Fe₇Rh₂Ga (#123) by PBEsol => V/N 11.9 A^3/atom
V₁₄Mo₁₄O₇₆Te (#146) by r²SCAN+rVV10 => V/N 13.9 A^3/atom
ordered Sn₀.₂₅Ge₀.₇₅Se (#6) by r²SCAN+rVV10 => V/N 24.5 A^3/atom
IrPd6Au2Zn9 (Cmmm) by r2SCAN => V/N 14.2 A^3/atom
Tl₂WO₆ (#41) by r2SCAN => V/N 13.4 A^3/atom
LiSr₃AlSb₂Se₂ (#10) by r2SCAN => V/N 29.3 A^3/atom
Ba₂HgO₃ (#166) by r2SCAN => V/N 22.7 A^3/atom
Sc₃Ni₂Si₃ (#63) by r2SCAN => V/N 15.6 A^3/atom [experimental value: volume = 15.80 Å³/atom (diffraction)]